First-principles data

compound, space group, system, experiment, theory, remark, result
B20 AlPd, -, biaxially strained by -1% in the (001) plane, -, PET-MAD-S 1.6 (machine-learned potential), without LO-TO splitting, highest optical phonon frequency at Γ 334 cm⁻¹
BKMgO3, No. 15, -, -, HSE06, -, calculated lowest direct band-gap energy E_dir 6.161 eV
LaLuO3, Pmn21, -, -, PBEsol, -, enthalpy of formation -3.40 eV/atom
BrHSTl2, No. 11, uniaxial [100] strain of -2%, -, RS-DDH, -, calculated lowest direct band-gap energy E_dir 2.720 eV
AsAuO4Pb, No. 2, -, -, PBEsol, -, lowest q = 0 optical phonon frequency ν_opt (minus sign if imaginary) 39.22 cm⁻¹; mean electronic dielectric constant ε_∞ 5.154; long-wavelength index of refraction (isotropic average) 2.270
Mg3PdSi2Y3, No. 189, -, -, HSE06, -, D(E) averaged from about 0.2 eV below to about 0.2 eV above E_F 0.248 states/eV per atom
Ga3GdO6, No. 146, -, -, r²SCAN, -, arithmetic mean of the Voigt and Reuss shear moduli 73.97 GPa; Hill-averaged Young's modulus 195.8 GPa; maximum zone-centre vibrational frequency of the computational cell 694.9 cm⁻¹; maximum local spin moment 6.898 Bohr magnetons; excess enthalpy over a mechanical mixture of R-3c Ga2O3 and R-3c Gd2O3 50.56 meV per atom; Poisson's ratio ν_H in the Hill approximation 0.324
I6LuSb, No. 5, biaxially strained by +2% in the (001) plane, -, RS-DDH, -, calculated band gap 3.51 eV
GeMg4Mn4Si3, No. 107, uniaxial [110] strain of +0.5%, -, PBEsol, not the ground state, mean atomic volume 15.3 Å^3/atom
LaPtInGa2, F222, -, -, r²SCAN, -, mean atomic volume 20.9 Å^3/atom
Li3O4Rh, No. 65, biaxially strained by -2% in the (010) plane, -, PET-OMat-S (machine-learned potential), -, mean atomic volume 8.8 Å^3/atom
hcp gold, No. 194, uniaxial [11-20] strain of -0.5%, -, PBEsol, -, lowest q = 0 optical phonon frequency ν_opt (minus sign if imaginary) 37.80 cm⁻¹
chalcopyrite copper gallium ditelluride, -, "+1.5% strain along [001], no Poisson relaxation", "unstrained CuGaTe2 (chalcopyrite, I-42d): band gap 1.23 eV", RS-DDH, -, calculated band gap 0.97 eV
HgCd3STe3, Amm2, -, -, PBEsol, -, enthalpy of formation -0.33 eV/atom
AlMo5, No. 10, -, -, SCAN+rVV10, -, mean atomic volume 15.3 Å^3/atom
CaAuAg, Imma, on the lattice of CaRhAg, -, HSE06, -, calculated band gap 0.00 eV
AlGa2LaMg, No. 119, -, -, r²SCAN, -, "D(E) averaged from about 0.2 eV below to about 0.2 eV above E_F 0.457 states/eV per atom; Drude plasma energy ħω_p averaged over directions 3.729 eV; intraband plasma frequency ω_p (E ∥ ab) 3.396 eV; Drude plasma frequency for light polarized along c 4.318 eV; product of resistivity and electron mean free path, averaged over directions 17.61 10⁻¹⁶ Ω m²; basal-plane ρλ 22.50 10⁻¹⁶ Ω m²"
Br2ClI6Sc3, No. 8, -, -, PET-OMat-S+D3(BJ) (machine-learned potential), -, enthalpy of formation -1.54 eV/atom
Pb4MgS5, R-3m, -, -, HSE06, -, calculated lowest direct band-gap energy E_dir 1.060 eV
B2O6PbSi, No. 148, at the lattice parameters of PbB2GeO6, -, r²SCAN+rVV10, -, calculated band gap 4.79 eV
AlV, No. 65, -, -, SCAN+rVV10, -, mean atomic volume 13.9 Å^3/atom
BaTe (barium monotelluride), No. 194, -, BaTe (Fm-3m): volume 42.62 Å³/atom (diffraction), PET-OMat-S (machine-learned potential), -, mean atomic volume 44.3 Å^3/atom
CuGaAl, F-43m, -, -, PBEsol, -, mean atomic volume 15.5 Å^3/atom
Mg4RhZn, No. 123, -, -, HSE06, -, enthalpy of formation -0.29 eV/atom